BaBeSiO4 in R3 | r2SCAN meta-GGA | volume: 13.7 Å³ per atom
Ba2ZnWO6 in Fm-3m | r2SCAN meta-GGA | volume: 13.4 Å³ per atom [experiment: volume 13.37 Å³/atom (diffraction)]
TlLaSiS4 in P21 | r2SCAN meta-GGA | volume: 26.3 Å³ per atom
beta-LiGaO2 | r2SCAN meta-GGA | volume: 10.7 Å³ per atom [experiment: volume 10.75 Å³/atom (diffraction)]
RbBSe3 in P21/c | r²SCAN+rVV10 | volume: 26.4 Å³ per atom [experiment: volume 26.77 Å³/atom (diffraction)]
SnS in Pnma | HSE06+D3 | volume: 23.1 Å³ per atom [experiment: volume 24.31 Å³/atom (diffraction)]
In2Se5 in I4/m | r2SCAN meta-GGA | volume: 28.1 Å³ per atom
KNbO3 in Amm2 | r2SCAN meta-GGA | volume: 13.0 Å³ per atom [experiment: volume 12.94 Å³/atom (diffraction)]
Sn2(BF4)F3 in P3m1 | r²SCAN+rVV10 | volume: 16.8 Å³ per atom [experiment: Sn2(BF4)F3 (P21/c): volume 16.80 Å³/atom (diffraction)]
YVO4 in I41/amd | r2SCAN meta-GGA | volume: 13.3 Å³ per atom [experiment: volume 13.28 Å³/atom (diffraction)]
ZrGeSi in Cmcm | r2SCAN meta-GGA | volume: 17.5 Å³ per atom
Li3Pa7P6S10 in P1 | r²SCAN+rVV10 | volume: 22.2 Å³ per atom
WO(P2O7) in C2/m | r²SCAN+rVV10 | volume: 12.1 Å³ per atom
PbSn in P4/mmm | r²SCAN+rVV10 | volume: 28.8 Å³ per atom
MgScTe2 in P-3m1 | r2SCAN meta-GGA | volume: 26.0 Å³ per atom
Th2(CN2)N2 in P-3m1 | r2SCAN meta-GGA | volume: 16.4 Å³ per atom
Ba4SbTe2F7 in R3m | HSE06+D3 | volume: 22.9 Å³ per atom
In4Sn in P3m1 | r²SCAN+rVV10 | volume: 25.9 Å³ per atom
LiCaHg in Pnma | r2SCAN meta-GGA | volume: 24.9 Å³ per atom
Sr3NbON3 in R3m | r²SCAN+rVV10 | volume: 17.0 Å³ per atom
TlBa2TeO6 in I4/m | r2SCAN meta-GGA | volume: 15.7 Å³ per atom
BiTaO4 in C2/c | HSE06 hybrid DFT | volume: 13.9 Å³ per atom [experiment: BiTaO4 (Pnna): volume 13.72 Å³/atom (diffraction)]
211 MAX phase V2AlC | r2SCAN meta-GGA | volume: 11.8 Å³ per atom
Li2NiRu3Si2 in R3m | r2SCAN meta-GGA | volume: 11.6 Å³ per atom